Computed values

We ran DFT-r2SCAN on Zr₈C₄N (space group R-3m) and found that its bulk elastic modulus is 162 GPa.
We ran DFT-r2SCAN on ZrSnGe (space group Cmcm) and found that its bulk elastic modulus is 104 GPa.
When ScPd2In4 (space group P4/mmm) is calculated with DFT-r2SCAN, the bulk elastic modulus is 94 GPa.
When Cu₂HgSiTe₃S (space group Cm) is calculated with DFT-r2SCAN, the bulk elastic modulus is 55 GPa.
When LiMn₁₆O₃₂ (space group Pm) is calculated with r2SCAN+U, the bulk elastic modulus is 131 GPa.
We ran DFT-r2SCAN on ScIr₃B₂ (space group P6/mmm) and found that its bulk elastic modulus is 273 GPa.
When Zr₄Ta₂C₅ (space group C2/m) is calculated with DFT-r2SCAN, the bulk elastic modulus is 221 GPa.
We ran r2SCAN+rVV10 on AgSn4Se5 (space group I4/m) and found that its bulk elastic modulus is 60 GPa.
We ran DFT-PBEsol on Ge₅Te₆ (space group R-3m) and found that its bulk elastic modulus is 44 GPa.
We ran DFT-r2SCAN on ferroelectric sodium nitrite and found that its bulk elastic modulus is 30 GPa. In the lab, it shows a bulk modulus of 21.9 GPa (single crystal, X-ray diffraction in a diamond anvil cell).
When CaLaMgTaO₆ (space group P2₁) is calculated with DFT-r2SCAN, the bulk elastic modulus is 153 GPa.
We ran DFT-r2SCAN on FeIrO4 (space group P2/c) and found that its bulk elastic modulus is 187 GPa.
When PbMn2O6 (space group P-31m) is calculated with DFT-r2SCAN, the bulk elastic modulus is 183 GPa.
When calcium wolframate (CaWO₄) (space group I4₁/a) is calculated with r2SCAN+U, the bulk elastic modulus is 85 GPa. In the lab, CaWO4 (I41/a) shows a bulk modulus of 77.28 GPa (tetragonal, 295 K, Hill average of measured adiabatic single-crystal elastic constants).
When Zr₁₅VO₃₂ (space group P1) is calculated with DFT-r2SCAN, the bulk elastic modulus is 202 GPa.
When CsSi₃As₃ (space group Pbam) is calculated with DFT-r2SCAN, the bulk elastic modulus is 30 GPa.